{"formula": "InGa3N4", "sg": "R3m", "case": "+0.75% shear strain between [1-100] and [11-20]", "xc": "PBEsol", "remark": "without LO-TO splitting", "highest zone-center phonon [cm-1]": 710}
{"formula": "LaCu2Ga2", "sg": "I4/mmm", "xc": "PBEsol", "remark": "without LO-TO splitting", "highest zone-center phonon [cm-1]": 213}
{"formula": "Sn3Pb3S2Se4", "sg": "C2", "case": "+1% biaxial strain in the (010) plane, other dimensions held", "xc": "PET-OMat-S (machine-learned potential)", "remark": "without LO-TO splitting", "highest zone-center phonon [cm-1]": 176}
{"formula": "zinc germanium nitride (ZnGeN2)", "sg": "R-3m", "observed": "ZnGeN2 (Pna21): highest zone-centre phonon 785.9 cm⁻¹ (single crystal, polarized micro-Raman)", "xc": "SevenNet-l3i5 (machine-learned potential)", "remark": "without LO-TO splitting", "highest zone-center phonon [cm-1]": 549}
{"formula": "AgPt2B", "sg": "P-3m1", "xc": "PBEsol", "remark": "without LO-TO splitting", "highest zone-center phonon [cm-1]": 517}
{"formula": "trirutile-type magnesium tantalate", "case": "under uniaxial strain of +0.8% in the [110] direction", "xc": "MACE-MPA-0+D3(BJ) (machine-learned potential)", "remark": "without LO-TO splitting", "highest zone-center phonon [cm-1]": 876}
{"formula": "SnTiZrS6", "sg": "P3m1", "xc": "r2SCAN+D3(BJ)", "remark": "without LO-TO splitting", "highest zone-center phonon [cm-1]": 375}
{"formula": "Zn2LaBaSi2", "sg": "P-3m1", "case": "-1% biaxial strain parallel to (0001)", "xc": "PBEsol", "remark": "without LO-TO splitting", "highest zone-center phonon [cm-1]": 320}
{"formula": "Zn4As2IBr", "sg": "I-4", "xc": "PBEsol", "remark": "without LO-TO splitting", "highest zone-center phonon [cm-1]": 294}
{"formula": "barium metatantalate (BaTa2O6)", "sg": "P4/mmm", "xc": "MACE-MPA-0 (machine-learned potential)", "remark": "without LO-TO splitting", "highest zone-center phonon [cm-1]": 879}
{"formula": "AlTa3C2 MAX phase", "case": "at a pressure of 8 GPa", "xc": "PET-MAD-S 1.6 (machine-learned potential)", "remark": "without LO-TO splitting", "highest zone-center phonon [cm-1]": 689}
{"formula": "Mo3Cr", "sg": "Immm", "case": "+2% biaxial strain in the (001) plane", "xc": "r2SCAN", "remark": "without LO-TO splitting", "highest zone-center phonon [cm-1]": 288}
{"formula": "In2NP", "sg": "P3m1", "xc": "PET-MAD-S 1.6 (machine-learned potential)", "remark": "without LO-TO splitting", "highest zone-center phonon [cm-1]": 550}
{"formula": "ScInS2", "sg": "P63/mmc", "case": "-4.5% biaxial strain in the (0001) plane, other dimensions held", "xc": "N12", "remark": "without LO-TO splitting", "highest zone-center phonon [cm-1]": 399}
{"formula": "Ga5PAsSb3", "sg": "R3m", "case": "+1.5% uniaxial strain along [11-20]", "xc": "PBEsol", "remark": "without LO-TO splitting", "highest zone-center phonon [cm-1]": 337}
{"formula": "Pd2CoFe3", "sg": "P4/mmm", "xc": "r2SCAN", "remark": "without LO-TO splitting", "highest zone-center phonon [cm-1]": 264}
{"formula": "RbCu3S2", "sg": "C2/m", "xc": "r2SCAN", "remark": "without LO-TO splitting", "highest zone-center phonon [cm-1]": 323}
{"formula": "InPt2TiSr", "sg": "I-4m2", "case": "fixed SrTiPt2Al cell", "xc": "PBEsol", "remark": "without LO-TO splitting", "highest zone-center phonon [cm-1]": 240}
{"formula": "Mo2WSi6", "sg": "C222", "xc": "PET-MAD-S 1.6 (machine-learned potential)", "remark": "without LO-TO splitting", "highest zone-center phonon [cm-1]": 417}
{"formula": "YAgMgCa", "sg": "F-43m", "xc": "r2SCAN", "remark": "without LO-TO splitting", "highest zone-center phonon [cm-1]": 226}
{"formula": "InAuTe4", "sg": "C2/m", "case": "-1.5% biaxial strain parallel to (001)", "xc": "HSE06", "remark": "without LO-TO splitting", "highest zone-center phonon [cm-1]": 182}
{"formula": "Mg3NSb", "sg": "Pm-3m", "case": "at 2 GPa", "xc": "r2SCAN", "remark": "without LO-TO splitting", "highest zone-center phonon [cm-1]": 483}
{"formula": "HgCdMg2Te4", "sg": "P3m1", "case": "-2% biaxial strain parallel to (0001)", "xc": "SevenNet-l3i5+D3(BJ) (machine-learned potential)", "remark": "without LO-TO splitting", "highest zone-center phonon [cm-1]": 252}
{"formula": "PbBa4O5", "sg": "I4", "xc": "SevenNet-l3i5 (machine-learned potential)", "remark": "without LO-TO splitting", "highest zone-center phonon [cm-1]": 367}